Computed values

Q: What does PBE give for Hf3CN2 [I4/mmm]?
A: The atomic volume is 12 Å³ per atom.

Q: What does PBEsol give for wurtzite SnC?
A: The atomic volume is 17 Å³ per atom.

Q: What does PBE give for LaLuO<sub>3</sub> [P3m1]?
A: The atomic volume is 15 Å³ per atom.

Q: What does PBEsol give for SnMgO<sub>2</sub> [P2<sub>1</sub>/m]?
A: The atomic volume is 16 Å³ per atom.

Q: What does SevenNet-l3i5 (machine-learned potential) give for Cd<sub>4</sub>S<sub>3</sub>O [P-43m]?
A: The atomic volume is 24 Å³ per atom.

Q: What does PBE+D3(BJ) give for NbIr2BiS8 [Pmn21]?
A: The atomic volume is 20 Å³ per atom.

Task: estimate the LDA result for GeBi<sub>2</sub>Te<sub>4</sub> [I-4m2].
Answer: atomic volume 32 Å³ per atom
As measured, GeBi2Te4 (R-3m) has a volume of 29.61 Å³/atom (diffraction).

Q: What does EAM (force field) give for AlCo<sub>3</sub> [Pm-3m]?
A: The atomic volume is 12 Å³ per atom.